DFT results

Task: estimate the r2SCAN meta-GGA result for AuHfB4 [P6/mmm].
Answer: volume per atom 10.5 Å³/atom

Task: estimate the GGA-PBEsol result for AlFe5 [C2/m] (moments aligned ferromagnetically).
Answer: volume per atom 11.3 Å³/atom

Q: What does r2SCAN+rVV10 give for AlSnGaNi2 [P2/m]?
A: The volume per atom is 14.8 Å³/atom.

Task: estimate the PET-OMat-S (machine-learned potential) result for RbMnSe2 [I-4m2].
Answer: volume per atom 28.9 Å³/atom

Task: estimate the PET-OMat-S (machine-learned potential) result for GaBa2O3Br [P4/nmm] (at a pressure of 9 GPa).
Answer: volume per atom 17.3 Å³/atom

Task: estimate the r2SCAN meta-GGA result for Al3Ag3Zr2Sc [Amm2].
Answer: volume per atom 18.7 Å³/atom

Q: What does GGA-PBEsol give for Sc2FeSi2 [Immm]?
A: The volume per atom is 15.6 Å³/atom.

Q: What does r2SCAN meta-GGA give for δ-TaN [Fm-3m]?
A: The volume per atom is 10.7 Å³/atom.
When TaN (P6/mmm) is measured, the volume is 11.28 Å³/atom (diffraction).